DFT results

Formula & Space group & System & Theory & Calculated smallest valence-to-conduction band gap at the same k-point [eV] & observed \\
\hline
BaSb$_2$O$_6$ (barium metaantimonate) & P-31m, no. 162 & under biaxial strain of -3.6% in the (11-20) plane & GLLB-SC & 5.638 & - \\
titanium(IV) oxide-II & - & - & LDA & 2.583 & TiO2 (anatase, I41/amd): smallest direct gap 3.98 eV (experiment quoted from earlier work) \\